DFT results

hexagonal SnWSe4 (space group P-6m2), using the SnWS4 cell parameters; rev-vdW-DF2; mean nearest-neighbour distance: 2.611 Å; ⟨d⟩ from the Se site to its 3 NNs: 2.611 Å
hexagonal vanadium mononitride (space group P6_3mc); CHGNet 0.3.0 (machine-learned potential) (remark: doubtful: it relaxed to a cell whose proportions differ from the given one's by over 8%); volume per atom: 10.6 A^3/atom; vs measured: VN (Fm-3m): volume = 8.82 Å³/atom (293 K, diffraction)
MoAs (space group P63/mmc); DFT-PBEsol; enthalpy of formation: -0.25 eV/atom
tetragonal Al4PAsSb2 (space group I-4); WC; volume per atom: 25.1 A^3/atom
L11 NiCu, (0001) biaxial strain, ε∥ = +2%, ε⊥ = 0; DFT-PBEsol (remark: doubtful); total magnetic moment per atom: 0.06 Bohr magnetons per atom
tetragonal AgBiO2 (space group P4mm), pressurized to 3 GPa; DFT-r2SCAN; calculated VBM–CBM gap: 0.38 eV
Sn2CSiO8 (space group C2), +3% biaxial strain in the (100) plane, other dimensions held; HSE06@PBE; calculated minimum direct energy gap: 4.239 eV
monoclinic Zr4V4W3Re (space group C2/m), uniaxial [100] strain of +2%, laterally clamped; PET-OMat-S (machine-learned potential); strain-induced change in total energy: 4.598 meV/atom; σ_uniaxial (tensile > 0): 4.191 GPa